Computed values

Q: What does DFT (PBEsol) give for rhombohedral lanthanum oxyfluoride?
A: The calculated lowest direct band-gap energy E_dir is 4.171 eV.

Task: estimate the PBE+D3(BJ) result for Mo2ReS5Se (P3m1).
Answer: DOS within ~0.2 eV of EF 0.361 states/eV per atom, near-EF spin polarization 23.52 % and highest spin moment of any atom 0.434 μB

Q: What does DFT (LDA) give for PbSnSeTe (P4/mmm) (biaxial ε∥ = +1.5%, (001) plane)?
A: The E_strain is 5.756 meV/atom and the avg. in-plane stress (+ = tension) is 2.030 GPa.

Task: estimate the DFT (PBE) result for CdMg5O6 (P3m1) (under 8 GPa pressure).
Answer: cell length a 3.280 Å, lattice parameter c 15.61 Å, ρ_calc 3.767 g/cm^3, nearest-neighbor distance averaged over all atoms 1.968 Å and average Mg-site bond length (4 nearest neighbors) 1.963 Å

Task: estimate the DFT (PBEsol) result for ilmenite-type manganese metastannate (R-3).
Answer: formation energy -1.58 eV atom⁻¹

Q: What does rev-vdW-DF2 give for GaSc2BN4 (Pmm2)?
A: The ρ_calc is 3.361 g/cm^3, the nearest-neighbor distance averaged over all atoms is 1.758 Å, the cell length a is 3.040 Å, the cell parameter along the b axis is 6.255 Å, the lattice parameter c is 5.884 Å and the average Sc-site bond length (3 nearest neighbors) is 2.028 Å.

Q: What does DFT (PBEsol) give for germanium telluride (F-43m)?
A: The total-energy difference E − E_R3m is 353.6 meV/atom.

Task: estimate the GFN1-xTB (tight binding) result for 3C-silicon carbide (F-43m) (+2.4% uniaxial strain parallel to [001]) (remark: doubtful).
Answer: direction-averaged hole mass mh (harmonic mean) 0.771 m_e
Experiment gives unstrained SiC (3C, F-43m) a hole mass of 0.45 m_e.

Task: estimate the HSE03 result for Sc2InN3 (Immm).
Answer: calculated bandgap energy 2.03 eV

Q: What does DFT (PBEsol) give for Ni5AuZn6 (Pmmm)?
A: The mean atomic volume is 12.1 Å^3/atom.

Task: estimate the vdW-DF-cx result for LiYAgP2 (Pmmm).
Answer: DOS within ~0.2 eV of EF 0.451 states/eV per atom, GH 30.63 GPa, E_Hill 81.56 GPa, ν (Hill average) 0.331, longitudinal sound velocity vl (polycrystalline) 4.872 km/s and vt (polycrystal) 2.446 km/s

Q: What does optB88-vdW give for Cu2O (Pn-3m) (-1.2% biaxial strain in the (111) plane) (remark: without LO-TO splitting)?
A: The top zone-centre optical mode is 628 cm⁻¹.
As measured, unstrained Cu2O (cuprite, Pn-3m) has a highest zone-centre phonon of 605 cm⁻¹ (single crystal, infrared reflectance with Kramers-Kronig transformation).

Q: What does vdW-DF-cx give for TlPb2 (P6/mmm)?
A: The DOS within ~0.2 eV of EF is 0.512 states/eV per atom.

Task: estimate the DFT (PBEsol) result for CoNbO4 (Cmmm) (under 5 GPa pressure).
Answer: cell length a 6.287 Å, cell parameter along the b axis 6.355 Å, lattice parameter c 2.958 Å, ρ_calc 6.067 g/cm^3, nearest-neighbor distance averaged over all atoms 1.891 Å and minimum distance from Co to its nearest neighbors 1.867 Å

Q: What does SevenNet-0 (machine-learned potential) give for Ba2Hf2O5S (I4/mmm) (-0.75% uniaxial strain parallel to [110])?
A: The E_strain is 0.634 meV/atom and the tension-positive uniaxial stress is -1.664 GPa.

Task: estimate the MACE-MPA-0 (machine-learned potential) result for LaLuAl2O6 (I-42m) (remark: without LO-TO splitting).
Answer: top zone-centre optical mode 748 cm⁻¹